As2Se3 (C2/m), +4.5% biaxial strain in the (100) plane; LDA; atomic volume: 24 Å³ per atom; vs measured: unstrained As2Se3 (C2/m): volume 23.13 Å³/atom (diffraction)
orthorhombic BaTiO₃ (barium titanate) (Amm2, No. 38); rigid-ion Morse (force field) (remark: doubtful); atomic volume: 13 Å³ per atom; vs measured: volume 12.87 Å³/atom (diffraction)
rhombohedral Ni₃Cu₃Sn₂ (R3̄m, No. 166); MACE-MPA-0 (machine-learned potential); atomic volume: 14 Å³ per atom
tetragonal Mn₂NiZn (P4/mmm, No. 123), +1% [100] uniaxial strain; PBE; atomic volume: 13 Å³ per atom
rhombohedral GaAl₄P₅ (R3m, No. 160); PBEsol; atomic volume: 20 Å³ per atom
tetragonal VZn₂Ge (P4/mmm, No. 123); PBEsol; atomic volume: 14 Å³ per atom
InGa3O6 (R3), +1% biaxial strain in the (0001) plane; PBEsol; atomic volume: 11 Å³ per atom
cubic BaSrIn₆ (Fm3̄m, No. 225); r2SCAN; atomic volume: 30 Å³ per atom
rhombohedral Hg₄SeTe₃ (R3m, No. 160), +0.5% [0001] uniaxial strain; PBE; atomic volume: 36 Å³ per atom
orthorhombic Li₂BiNbO₆ (Amm2, No. 38); SevenNet-0 (machine-learned potential); atomic volume: 16 Å³ per atom
CuPt-ordered InGaSb₂; PET-OMat-S (machine-learned potential); atomic volume: 33 Å³ per atom
B1 cadmium selenide; PBE; atomic volume: 24 Å³ per atom; vs measured: CdSe (P63mc): volume 28.05 Å³/atom (diffraction)
tetragonal SrPd₂Ge₂ (I4/mmm, No. 139); PET-OMat-S (machine-learned potential); atomic volume: 21 Å³ per atom
BaGa2HfO6 (I-42m); SevenNet-0 (machine-learned potential); atomic volume: 12 Å³ per atom
rhombohedral SnGe₇ (R3, No. 146), (0001) plane strained biaxially by +2.4%; GFN1-xTB (tight binding); atomic volume: 23 Å³ per atom
Y2InGaO6 (P-6m2), +2% biaxial strain in the (0001) plane; PBEsol; atomic volume: 13 Å³ per atom
TiGe (P63/mmc), started as wurtzite; PBEsol; atomic volume: 21 Å³ per atom
tetragonal PbBe₂Ge₂ (P4/nmm, No. 129), +1.5% [100] uniaxial strain; PET-OMAD-S (machine-learned potential); atomic volume: 17 Å³ per atom
monoclinic RuIr₄Co₃ (P2, No. 3); LAK (remark: doubtful); atomic volume: 14 Å³ per atom
In2Ga2PAs2Sb (Pmm2), +0.8% uniaxial strain along [001]; PBEsol+D3(BJ); atomic volume: 25 Å³ per atom
Mg2TiGeO6 (R3), at 20 GPa; r2SCAN; atomic volume: 9 Å³ per atom
Y2AuCuSb4 (P-4m2), +1% biaxial strain in the (001) plane; PET-MAD-S 1.6 (machine-learned potential); atomic volume: 24 Å³ per atom
monoclinic Ta₂GeSi₃ (C2, No. 5); PBEsol; atomic volume: 15 Å³ per atom
rhombohedral In₂Al₃P₃As₂ (R3m, No. 160), (0001) plane strained biaxially by +2.4%; RPBE; atomic volume: 26 Å³ per atom